{"compound": "ordered Cd₀.₂Mg₀.₈O", "space_group": "I4̄m2", "system": "biaxial ε∥ = +1.6%, (001) plane", "method": "B3LYP", "theoretical smallest direct gap [eV]": 3.775}
{"compound": "O₄SbSc", "space_group": "I4̄", "method": "PBEsol0", "theoretical smallest direct gap [eV]": 6.247}
{"compound": "Ba2ZrTiO6", "space_group": "P4/mmm", "system": "+2% biaxial strain in the (110) plane", "method": "GLLB-SC", "theoretical smallest direct gap [eV]": 3.692}
{"compound": "C40 CrSi₂", "space_group": "P6₂22", "system": "at 1.5 GPa", "method": "GW (G0W0@PBE)", "theoretical smallest direct gap [eV]": 0.708, "observed": "CrSi2 (P6222) at ambient pressure: smallest direct gap = 0.67 eV (optical absorption)"}
{"compound": "MgTiO3", "space_group": "P4mm", "method": "revPBE", "theoretical smallest direct gap [eV]": 3.249, "observed": "MgTiO3 (R-3): band gap = 3.7 eV (298 K)"}
{"compound": "WS2", "space_group": "P63/mmc", "system": "-1.5% uniaxial strain along [1-100]", "method": "GLLB-SC", "theoretical smallest direct gap [eV]": 2.267, "observed": "unstrained WS2 (P63/mmc): smallest direct gap = 1.98 eV (300 K, A exciton transition energy, exciton binding not added)"}
{"compound": "wurtzite CdTe", "space_group": "P6₃mc", "method": "LDA", "theoretical smallest direct gap [eV]": 0.521, "observed": "CdTe (P63mc): band gap = 1.47 eV (film, UV-Vis absorption)"}
{"compound": "Cd₄S₂SeTe", "space_group": "Cm", "method": "HSE06@PBE", "theoretical smallest direct gap [eV]": 1.179}
{"compound": "ordered Ge₀.₂₅Si₀.₇₅", "space_group": "P3m1", "system": "-0.8% strain applied along the [0001] axis", "method": "GW (G0W0@PBE)", "theoretical smallest direct gap [eV]": 1.137}
{"compound": "ordered MoTe₁.₅S₀.₅", "system": "two-dimensional (2D) nanosheet", "method": "LDA", "theoretical smallest direct gap [eV]": 1.238}
{"compound": "ordered Sc₀.₈Al₀.₂N", "space_group": "Immm", "system": "biaxial ε∥ = +4.5%, (001) plane", "method": "PBEsol", "remark": "doubtful: the gap is so narrow that the bands may be crossed or inverted", "theoretical smallest direct gap [eV]": 0.856}
{"compound": "AlN", "space_group": "Fm-3m", "system": "+1% uniaxial strain along [111]", "method": "B3LYP", "theoretical smallest direct gap [eV]": 7.450, "observed": "AlN (F-43m): smallest direct gap = 5.93 eV (film, spectroscopic ellipsometry)"}
{"compound": "Hf₂S₅Se₃Zr₂", "system": "two-dimensional (2D) nanosheet, isotropic in-plane strain of +3%", "method": "HSE06", "theoretical smallest direct gap [eV]": 1.902}
{"compound": "Mg₂O₈SSe", "space_group": "Amm2", "method": "mBJ", "theoretical smallest direct gap [eV]": 6.089}
{"compound": "HfO₈Si₃", "space_group": "P2", "system": "biaxial ε∥ = -0.75%, (001) plane", "method": "HSE06@PBE", "theoretical smallest direct gap [eV]": 6.812}
{"compound": "yttrium scandium nitride YScN₂", "space_group": "P3m1", "method": "B3LYP", "remark": "doubtful: the step to a band edge, which was taken from another method's bands, may not hold here", "theoretical smallest direct gap [eV]": 2.047}